Computed values

| Crystal | Symmetry | Case | Method | Remark | Result | observed |
|---|---|---|---|---|---|---|
| cubic CuBC$_4$N$_4$ | P$\bar{4}$3m | - | HSE06 | doubtful: it includes the strain energy of another functional's geometry | formation energy 0.22 eV/atom | - |
| monoclinic TiSn$_2$Se$_6$ (titanium tin selenide) | C2/m | - | rVV10 | - | density of states within about 0.2 eV of the Fermi level 0.357 states/eV per atom; shear modulus (Hill average) 15.69 GPa; Young's modulus (Hill average) 41.19 GPa; Poisson's ratio (Hill average) 0.313 | - |
| hexagonal MnCN$_2$ | P$\bar{6}$m2 | - | AM05 | - | largest spin moment on one atom 4.298 μB | - |
| Li2SrSnTe2Se2 | Fmm2 | - | r2SCAN+D3(BJ)-ATM | - | mean electronic relative permittivity 6.132; long-wavelength refractive index (mean over directions) 2.476 | - |
| FrLiCuPo2 | I-4m2 | - | PET-MAD-S 1.6 (machine-learned potential) | doubtful: it relaxed to a cell whose proportions differ from the given one's by over 8% | bulk modulus 23 GPa | - |
| Sc3Rh2 | P-3m1 | - | r2SCAN | - | density of states within about 0.2 eV of the Fermi level 0.676 states/eV per atom; Drude plasma energy (mean over directions) 3.775 eV; Drude plasma energy (in the basal plane) 3.301 eV; Drude plasma energy (along c) 4.579 eV; resistivity times mean free path, ρλ (mean over directions) 15.05 10⁻¹⁶ Ω m²; resistivity times mean free path, ρλ (in the basal plane) 20.13 10⁻¹⁶ Ω m² | - |
| tetragonal Be2GeTiP4 | I-4 | - | MACE-MPA-0 (machine-learned potential) | - | bulk modulus 72 GPa | - |
| MgInAlSe4 | I-4 | +1% biaxial strain in the (110) plane | PBEsol | - | calculated band gap 1.78 eV | - |
| BaMg2N2 | P-3m1 | at 12 GPa | MS-B86bl | - | volume 14.3 Å³/atom | - |
| cubic intermetallic YCu$_4$Ag | F$\bar{4}$3m | cell parameters taken from YPd$_4$Ag | PET-OMat-S (machine-learned potential) | - | lowest optical phonon at the zone centre (negative if imaginary) 64.62 cm⁻¹ | - |
| cubic intermetallic Ca$_3$Zn | Pm$\bar{3}$m | - | PET-OMat-S (machine-learned potential) | - | volume 32.6 Å³/atom | - |
| rhombohedral ordered In$_{0.4}$Ga$_{0.6}$P$_{0.4}$As$_{0.6}$ | R3m | - | LDA | - | volume 23.2 Å³/atom | - |
| monoclinic CsKSn$_2$O$_3$ (cesium potassium tin oxide) | C2 | - | HSE06 | - | lowest optical phonon at the zone centre (negative if imaginary) 34.05 cm⁻¹ | - |
| orthorhombic intermetallic Ru$_2$RhNiAl$_4$ | Pmm2 | -2% uniaxial strain parallel to [100] | r2SCAN+SOC | - | energy relative to the unstrained cell 4.793 meV/atom; uniaxial stress, positive in tension -5.977 GPa | - |
| monoclinic Ga$_3$BiSe$_4$Te$_2$ | Cm | - | rVV10 | - | volume 28.9 Å³/atom | - |
| Hg2AlBiO6 | R3 | - | r2SCAN | - | volume 13.0 Å³/atom | - |
| monoclinic ordered ZnSi$_{0.5}$Ge$_{0.5}$N$_2$ | Pc | - | PET-MAD-S 1.6 (machine-learned potential) | - | formation energy -0.68 eV/atom | - |
| monoclinic HfTiWSi$_6$ (hafnium titanium tungsten silicide) | P2 | - | AM05 | - | calculated band gap 0.00 eV | - |
| ScVO4 | P2/c | - | r2SCAN | - | lattice constant a 4.750 Å; lattice constant b 5.249 Å; lattice constant c 4.947 Å; density 4.338 g/cm³; mean distance to the nearest neighbour 1.822 Å; β of the conventional cell 96.97 ° | ScVO4 (I41/amd): density 3600 kg/m³, or 3.6 g/cm³ |
| trigonal NaLiSnF$_6$ (sodium lithium tin fluoride) | P312 | cell parameters taken from NaLiTiF$_6$ | PBEsol | without LO-TO splitting | highest zone-center phonon 571 cm-1 | - |
| tetragonal BeSe (beryllium selenide) | P4/nmm | - | r2SCANh | - | calculated band gap 3.71 eV | BeSe (F-43m): band gap 4.2 eV |
| tetragonal intermetallic Y$_2$PdAg | P4/mmm | - | MACE-MPA-0 (machine-learned potential) | - | bulk modulus 71 GPa | - |
| Sn2SeTe | Pmmn | - | r2SCAN | - | calculated band gap 0.00 eV | - |
| Ag2CdPbS2Se2 | Fmm2 | +2.4% shear strain between [100] and [010] | PBEsol+D3 | - | density of states within about 0.2 eV of the Fermi level 0.166 states/eV per atom | - |
| orthorhombic Hf$_2$ZrN (hafnium zirconium nitride) | Cmmm | +1.2% uniaxial strain parallel to [010] | r2SCAN+rVV10 | - | density of states within about 0.2 eV of the Fermi level 0.428 states/eV per atom; mean Fermi velocity 4.198 10⁵ m/s; energy relative to the unstrained cell 1.775 meV/atom; uniaxial stress, positive in tension 2.683 GPa | - |
| monoclinic intermetallic FeCo$_3$Pt$_2$ | P2/m | - | LDA | - | density of states within about 0.2 eV of the Fermi level 1.189 states/eV per atom; spin polarisation near the Fermi level -49.37 %; largest spin moment on one atom 2.720 μB | - |
| Cu2ZnSnS4 | I-42m | - | r2SCAN | - | volume 19.8 Å³/atom | Cu2ZnSnS4 (I-4): volume 20.02 Å³/atom (293 K, diffraction) |
| orthorhombic ordered Sc$_{0.75}$Ga$_{0.25}$N | Pmmm | - | r2SCAN | - | volume 11.0 Å³/atom | - |
| orthorhombic BaSrCaFeO$_5$ | Imm2 | - | PET-OMat-S (machine-learned potential) | - | volume 14.7 Å³/atom | - |
| Ba3MoO6 | C2/m | +2% biaxial strain in the (010) plane, other dimensions held | r2SCAN+D3(BJ) | - | calculated smallest direct gap 2.686 eV | - |
| chalcopyrite MgSiAs$_2$ | - | - | PET-OMAD-S (machine-learned potential) | - | bulk modulus 60 GPa | - |
| triclinic I$_8$BrCl$_3$ | P1 | - | rVV10 | - | electron effective mass 0.78 m_e | - |